normal spinel MgAl2O4, (110)-plane biaxial strain: -3%
functional: DFT-PBEsol
remark: without LO-TO splitting
highest-frequency Γ mode without LO–TO splitting: 782 cm-1
measured: unstrained MgAl2O4 (cubic spinel, Fd-3m): highest zone-centre phonon 768 cm⁻¹ (single crystal, confocal Raman)

In3Al4P4Sb3 in R3m
functional: DFT (r2SCAN)
remark: without LO-TO splitting
highest-frequency Γ mode without LO–TO splitting: 434 cm-1

NaLiH4O2BrI in Pm, No. 6, under 4 GPa
functional: DFT (r2SCAN)
remark: without LO-TO splitting
highest-frequency Γ mode without LO–TO splitting: 3527 cm-1

ordered Zn0.25Hg0.75Te in R3m, No. 160
functional: DFT (LDA)
remark: without LO-TO splitting
highest-frequency Γ mode without LO–TO splitting: 187 cm-1

ordered Rb0.5Cs0.5ScTe2 in P-6m2, No. 187
functional: DFT (LDA)
remark: without LO-TO splitting
highest-frequency Γ mode without LO–TO splitting: 250 cm-1

Mo2C in P-3m1, No. 164
functional: BEEF-vdW
remark: without LO-TO splitting
highest-frequency Γ mode without LO–TO splitting: 589 cm-1

Mo2SnS6 in P-3m1
functional: rVV10
remark: without LO-TO splitting
highest-frequency Γ mode without LO–TO splitting: 374 cm-1

fluorite-type NiSi2, (110)-plane biaxial strain: -1.5%
functional: hybrid DFT (HSE06)
remark: without LO-TO splitting
highest-frequency Γ mode without LO–TO splitting: 358 cm-1

CsZn2BO3Cl2 in R32, No. 155, -1.5% biaxial (0001) strain at constant perpendicular cell length
functional: SevenNet-0 (machine-learned potential)
remark: without LO-TO splitting
highest-frequency Γ mode without LO–TO splitting: 1236 cm-1

ZnSe in P42/mnm, No. 136
functional: DFT (r2SCAN)
remark: without LO-TO splitting
highest-frequency Γ mode without LO–TO splitting: 229 cm-1
measured: ZnSe (zinc blende, F-43m): highest zone-centre phonon 205 cm⁻¹ (powder, 300 K, Raman scattering)

Mg3VO4 in P2/c, No. 13
functional: PET-OMat-S (machine-learned potential)
remark: without LO-TO splitting
highest-frequency Γ mode without LO–TO splitting: 557 cm-1

Ba2SrAs2 in P-3m1
functional: PET-OMAD-S (machine-learned potential)
remark: without LO-TO splitting
highest-frequency Γ mode without LO–TO splitting: 144 cm-1